Compound & Space group & Case & Method & Remark & Highest phonon wavenumber at q = 0 (without LO–TO splitting) [1/cm] & measured \\
\hline
TiGa & P4/nmm & constrained to the TiAl lattice & DFT-PBEsol & without LO-TO splitting & 228 & - \\
delafossite CuInO2 & R-3m & +0.75% biaxial strain in the (11-20) plane & DFT-PBE & without LO-TO splitting & 609 & unstrained CuInO2 (3-layer polytype, R-3m): highest zone-centre phonon 678 cm⁻¹ (powder, Raman) \\
zinc blende AlN & - & - & PBE+D3 & without LO-TO splitting & 657 & AlN (F-43m): highest zone-centre phonon 646 cm⁻¹ (film, infrared spectroscopic ellipsometry) \\
Mo3ReSe8 & Pmm2, no. 25 & - & GFN1-xTB (tight binding) & doubtful: it relaxed to a cell whose proportions differ from the given one's by over 8%; without LO-TO splitting & 290 & - \\
Ta$_{2}$V$_{2}$CN$_{3}$ & C2/m & - & MACE-MPA-0 (machine-learned potential) & without LO-TO splitting & 714 & - \\
EuSiN2 & P3m1 & - & SevenNet-l3i5 (machine-learned potential) & without LO-TO splitting & 926 & - \\
MgSiCSe & R3m & - & DFT (LDA) & without LO-TO splitting & 1004 & - \\
ordered Cd$_{0.75}$Hg$_{0.25}$Se$_{0.5}$Te$_{0.5}$ & P3m1 & - & Stillinger-Weber (force field) & without LO-TO splitting & 245 & - \\
ZrMg & Pm$\bar{3}$m & - & PET-OMAD-S (machine-learned potential) & without LO-TO splitting & 267 & - \\
Au$_{3}$InPd$_{4}$ & P$\bar{3}$m1 & - & PET-MAD-S 1.6 (machine-learned potential) & without LO-TO splitting & 195 & - \\
TiNb$_{2}$N$_{3}$ & P$\bar{3}$m1 & - & SevenNet-l3i5 (machine-learned potential) & without LO-TO splitting & 572 & - \\
ordered Mg$_{0.5}$Zn$_{0.5}$O & P3m1 & +1.5% strain applied along the [0001] axis & DFT-PBEsol & without LO-TO splitting & 531 & - \\
AlB$_{7}$As$_{8}$ & Pmm2 & - & PET-MAD-S 1.6+D3(BJ) (machine-learned potential) & without LO-TO splitting & 951 & - \\
ordered Cd$_{0.5}$Hg$_{0.5}$S$_{0.5}$Te$_{0.5}$ & R3m & at p = 1.5 GPa & DFT-PBEsol & without LO-TO splitting & 267 & - \\
ordered Hf$_{0.5}$Zr$_{0.5}$TaW & Pmma & - & PET-OMAD-S (machine-learned potential) & without LO-TO splitting & 244 & - \\
CuAu-ordered In$_{0.5}$Ga$_{0.5}$P & P$\bar{4}$m2 & - & PET-OMat-S (machine-learned potential) & without LO-TO splitting & 325 & In0.5Ga0.5P (alloy, F-43m): highest zone-centre phonon 372 cm⁻¹ (infrared transmission) \\